{"compound": "anatase HfO2", "space_group": "I4_1/amd, tetragonal", "method": "DFT-PBEsol", "theoretical density [g/cm3]": 8.474, "⟨dNN⟩ [Å]": 2.048, "lattice parameter along the a axis [Å]": 3.973, "unit-cell edge length c [Å]": 10.46, "mean Hf-site bond distance (CN = 6) [Å]": 2.071, "measured": "HfO2 (phase not stated): density = 10.108 g/cm³ (X-ray diffraction)"}
{"compound": "vacancy-ordered double perovskite Cs2TeBr6", "space_group": "Fm-3m", "system": "+1.5% uniaxial strain along [001], other dimensions held", "method": "hybrid DFT (HSE06)", "computed electronic band gap [eV]": 2.8, "measured": "unstrained Cs2TeBr6 (Fm-3m): optical gap = 1.9 eV (powder, absorption edge)"}